## SrPbNb2O8 (space group C2/m)
DFT (PBEsol) results
Voigt–Reuss–Hill shear modulus: 22.54 GPa
Young's modulus (Voigt–Reuss–Hill average): 57.32 GPa
Poisson's ratio from the Hill-averaged bulk and shear moduli: 0.272
longitudinal acoustic velocity (polycrystalline average): 3.808 km s⁻¹
transverse wave speed c_T in a polycrystalline solid: 2.132 km s⁻¹

## 2H-molybdenum ditelluride
r2SCAN+rVV10 results
remark: doubtful
κ_L,c(300 K): 2.428 W/m-K
experimental value: thermal conductivity = 2.5 W/(m K) (single crystal, along c, 300 K, TDTR)

## anti-CdI2-type dititanium oxide (space group P-3m1), uniaxial strain ε = -2% along [1-100]
GFN1-xTB (tight binding) results
electronic DOS in a window of about ±0.2 eV centered on the Fermi energy: 2.290 states/eV per atom
mean Fermi velocity ⟨v_F⟩: 0.786 10⁵ m/s
energy relative to the unstrained structure: 2.835 meV per atom
stress along the uniaxial loading direction (positive for tension): -3.775 GPa

## TiClI3 (space group P63mc), at 1.5 GPa
MACE-MPA-0+D3(BJ) (machine-learned potential) results
V/N: 35.8 A^3/atom